* monoclinic Ga5AlN6 [Cm, no. 8]: revPBE+D3(BJ) hole effective mass (harmonic mean over directions) 0.451 m₀
* monoclinic HfZrNi2Si4 [Pm, no. 6], +1.5% biaxial strain in the (001) plane: RPBE D(E) averaged from about 0.2 eV below to about 0.2 eV above E_F 0.303 states/eV per atom
* HfZrRe2Si2 [Amm2], -0.75% uniaxial strain along [100]: DFT (PBEsol) D(E) averaged from about 0.4 eV below to about 0.4 eV above E_F 0.257 states/eV per atom
* monoclinic SnMoS4 [P2/m, no. 10]: rev-vdW-DF2 cell volume per atom 20.6 Å^3/atom
* ThCr2Si2-type BaRu2As2, -2.25% biaxial strain in the (001) plane: DFT (PBE) unit-cell parameter a 4.101 angstrom, c-axis length 12.71 angstrom, volumetric mass density 7.605 g/cm3, mean nearest-neighbor separation 2.632 angstrom, shortest Ba–X distance (X in the first shell) 3.455 angstrom, maximum first-shell Ba–neighbour separation r_max 4.475 angstrom [experimental value: unstrained BaRu2As2 (ThCr2Si2-type tetragonal, I4/mmm): a = 4.152, c = 12.25 Å (300 K, powder XRD)]
* hexagonal HfZrAl3C4 [P-6m2, no. 187]: AM05 calculated band gap E_g 0.00 eV
* cubic perovskite barium zirconium oxide: HSE06@PBE calculated minimum direct band gap 5.290 eV [experimental value: smallest direct gap 5.3 eV (cubic perovskite, Γ-Γ)]
* cubic trimagnesium diphosphide [Pn-3m, no. 224], +1.5% biaxial strain in the (111) plane: DFT (PBE) energy difference ΔE with respect to the unstrained lattice 3.668 meV/atom, average in-plane normal stress (+ tensile, − compressive) 1.753 GPa
* trigonal NaLiS2 [P3m1, no. 156]: SevenNet-l3i5 (machine-learned potential) formation energy per atom -0.85 eV/atom
* rock-salt germanium(II) selenide [Fm-3m, no. 225]: DFT (PBEsol) volumetric mass density 5.851 g/cm3, mean nearest-neighbor separation 2.781 angstrom, unit-cell parameter a 5.563 angstrom, average of the 6 shortest interatomic distances from the Ge site 2.781 angstrom [experimental value: a = 5.73 Å (high-temperature cubic B1); GeSe (orthorhombic, Pnma): density 5.6 g/cm³ (298 K)]
* GeSb2Se2Te2, 2D form, +2.4% biaxial strain in its plane: DFT (PBE) (remark: doubtful) electron affinity 4.35 eV
* monoclinic ScGa2AlN4 [Pm, no. 6], -1% uniaxial strain along [010]: DFT (PBE) maximum first-shell Al–neighbour separation r_max 1.942 angstrom, mean transverse strain ε_trans 0.261 %
* cubic Cu3Co [Fm-3m, no. 225], on the lattice of Cu3Al: DFT (PBEsol) net spin moment 0.37 μB per atom
* tetragonal Sr2SnTiO6 [P4/mmm, no. 123], started as P4mm: DFT (r2SCAN) relative total energy (P4/mmm phase taken as zero) 0.00 meV/atom
* GaAl3O6 [R-3], +1.5% uniaxial strain along [0001]: DFT (PBEsol) mean transverse strain ε_trans -0.202 %
* tetragonal AgBiGe2P4 [I-4, no. 82], +2% biaxial strain in the (001) plane: PBEsol+D3(BJ) D(E) averaged from about 0.2 eV below to about 0.2 eV above E_F 0.172 states/eV per atom